DFT results

Cu2GeTeS2 (space group Cm) / HSE06 hybrid DFT / density 5.11 g/cc
Bi$_{8}$GeSi$_{7}$O$_{28}$ (space group Cm) / r2SCANh / calculated band-gap energy 3.39 eV
β-NaFeO2-type ZnGeN$_{2}$, C interstitial (C$_{\mathrm{i}}$) / the study of a defect (r2SCAN, against HSE06's band edges) / ΔE$_{f}$ of the defect at midgap under optimal growth conditions for its formation 4.57 eV / energy to form the interstitial from its elemental reservoir at a mid-gap Fermi level 4.57 eV
Ti7GeV16O56 (space group R-3) / r2SCAN meta-GGA / magnetic moment 0.00 μB per atom
defect chalcopyrite ZnGa$_{2}$S$_{4}$ / r2SCAN meta-GGA / bulk elastic modulus 51 GPa
FeTiO$_{3}$ (space group P$\bar{1}$), (001) facet / r2SCAN+U / ΔE_H* (anion site) 0.76 eV
double perovskite La$_{2}$MgIrO$_{6}$ / GGA-PBEsol / maximum magnetic moment on an individual atom 0.41 Bohr magnetons / saturation magnetisation μ_0M_s 0.09 T / magnitude of the spin polarization at the Fermi level 86 % / E(lowest non-FM order) − E(FM) 6 meV per magnetic atom [lab value: ordered moment = 0.6 μB (for Ir, new refinement of earlier neutron powder data)]
Rb$_{2}$CO$_{3}$ (space group P2$_{1}$/c), (100) facet / r2SCAN+rVV10 / E$_{surf}$ 0.33 J/m2
ordered Mg$_{0.75}$Cd$_{0.25}$O (space group Pmn2$_{1}$) / r2SCAN meta-GGA / density 4.04 g/cc / energy above the convex hull of competing phases 106 meV per atom / atomisation energy per atom 4.63 eV per atom
ThRhAl (space group P$\bar{6}$2m), (10$\bar{1}$0) facet / RPA, on RPBE's structures / adsorption energy of OH in the random phase approximation -2.01 eV / oxygen adsorption energy in the random phase approximation -2.92 eV / RPA relative adsorption energy E$_{ad}$(O) − E$_{ad}$(OH) -0.91 eV
BaCdS$_{2}$ (space group Pnma) / r2SCAN meta-GGA / density 4.77 g/cc / energy above the convex hull of competing phases 17 meV per atom / atomisation energy per atom 3.87 eV per atom
M-type YTaO$_{4}$ / HSE06 hybrid DFT / calculated band-gap energy 5.71 eV [lab value: band gap = 5.0 eV (transmittance)]
Zr5FeSb3 (space group P63/mcm), (10-10) surface / r2SCAN meta-GGA (remark: on (10−10), with the saddle 0.46 eV below the gas) / energy barrier for dissociating gaseous H$_{2}$O on the surface (r²SCAN) 0.00 eV
SrSn$_{3}$Sb$_{4}$ (space group Pnma) / r2SCAN+rVV10 / formation energy -0.34 eV per atom
NiSnF$_{4}$ (space group P$\bar{1}$) / r2SCAN+U / maximum magnetic moment on an individual atom 1.75 Bohr magnetons / saturation magnetisation μ_0M_s 0.00 T / E(lowest non-FM order) − E(FM) -12 meV per magnetic atom
ScZr$_{3}$N (space group Pm$\bar{3}$m) / GGA-PBEsol / magnetic moment 0.00 μB per atom
Ag3NSeO3 (space group R3c) / r2SCAN meta-GGA / density 6.46 g/cc / energy above the convex hull of competing phases 327 meV per atom / atomisation energy per atom 3.15 eV per atom
GeSiSe3 (space group C2/m) / DD-RSH-CAM / calculated band gap energy E$_{g}$ from DD-RSH-CAM 1.58 eV
Ti$_{5}$NbC$_{3}$ (space group C2/m), (10$\bar{1}$) facet / r2SCAN meta-GGA / E$_{surf}$ 2.71 J/m2
SrZnO2 (space group Pnma) / HSE06 hybrid DFT / volume per atom 13.8 A^3/atom [lab value: volume = 13.90 Å³/atom (diffraction)]
YZr2N2 (space group Immm) / r2SCAN meta-GGA / bulk elastic modulus 152 GPa
LiSi (space group I4$_{1}$/a) / r2SCAN meta-GGA / formation energy -0.21 eV per atom [lab value: formation enthalpy = -37 kJ/mol (at 298 K, from hydrogen sorption equilibria)]
BiGa$_{8}$Ge$_{3}$Br$_{32}$ (space group C2/m) / rev-vdW-DF2 (remark: the magnetic order is undecided) / maximum magnetic moment on an individual atom 0.33 Bohr magnetons / saturation magnetisation μ_0M_s 0.01 T
CaYGa$_{3}$O$_{7}$ (space group Cmm2) / r2SCAN meta-GGA / magnetic moment 0.00 μB per atom
Sc$_{4}$TaN$_{5}$ (space group C2/m) / r2SCAN+rVV10 / formation energy -2.12 eV per atom
Ca$_{2}$SnO$_{4}$ (space group Pbam), start: r²SCAN / G0W0 from r2SCAN / smallest direct quasiparticle gap from G0W0 on top of r2SCAN 5.21 eV / difference between the direct and fundamental band gaps (G0W0 from r2SCAN) 0.03 eV [lab value: band gap = 5.05 eV]
ordered SnTe$_{0.25}$Se$_{0.75}$ (space group Pm) / HSE06 hybrid DFT / calculated direct gap E$_{g}$^dir 1.10 eV / bandgap calculated with spin–orbit coupling (SOC) 0.69 eV
La$_{3}$Mg$_{7}$Ga$_{4}$ (space group C2/m), (112) facet / RPBE / ΔE_Cl (RPBE) -2.381 eV
LaNiSbO (space group P4/nmm) / r2SCAN meta-GGA / density 7.16 g/cc / energy above the convex hull of competing phases 18 meV per atom / atomisation energy per atom 5.39 eV per atom / total density of states (TDOS) at E$_{F}$ 0.44 per eV per atom
half-Heusler HfNiSn, (331) facet, spin polarisation off / r2SCAN meta-GGA (remark: may be polar) / E$_{surf}$ 2.17 J/m2
Ag16ScGa7B8Se32 (space group I-4), (100) surface / r2SCAN meta-GGA (remark: perhaps lowered by a distortion) / E$_{surf}$ 0.69 J/m2
HfTi$_{2}$C$_{3}$ (space group Immm) / GGA-PBEsol / formation energy -0.89 eV per atom